DFT results

CrMn2SiC in Cmcm, orthorhombic by GGA-PBEsol => formation energy from the elements -0.24 eV/atom
YMgCl4 in P-3m1, trigonal by r2SCAN+rVV10 (remark: the magnetic order is undecided) => highest magnetic moment on any atom 0.33 μB, net magnetization 0.00 T
GeO2 in C2/m, monoclinic by r²SCAN => ion-clamped dielectric constant (r²SCAN) 3.12; vs experiment: GeO2 (P42/mnm): electronic permittivity = 4.4 (along c)
Zn24ScMo7O40 in P3, trigonal, spin polarisation off by r²SCAN => density 5.70 g/cm^3, cohesive energy 4.50 eV/atom, DOS at the Fermi level 0.111 per eV per atom
CoTi2Te5 in P-3m1 by r2SCAN+rVV10 => atomic volume 26.3 Å3/atom
AgNbS2 in P6_3mc, hexagonal by r2SCAN+rVV10 => formation energy from the elements -0.93 eV/atom
SrTi3O4 in P2_1, monoclinic by r2SCAN+U => formation energy from the elements -2.69 eV/atom
Fe11Si5 in Pm-3m, cubic by r²SCAN => formation energy from the elements -0.17 eV/atom
Zn2GaO2(AsO4) in Cmcm, orthorhombic by r2SCAN+rVV10 => density 5.74 g/cm^3, cohesive energy 4.37 eV/atom
YFeSi in Pnma, orthorhombic by r²SCAN => total magnetic moment per atom 0.00 Bohr magnetons per atom
monoclinic WO2 by r2SCAN+U => total magnetic moment per atom 0.00 Bohr magnetons per atom
TaFeSi in Pnma, orthorhombic by r²SCAN => shear modulus G 113.8 GPa, elastic modulus 286 GPa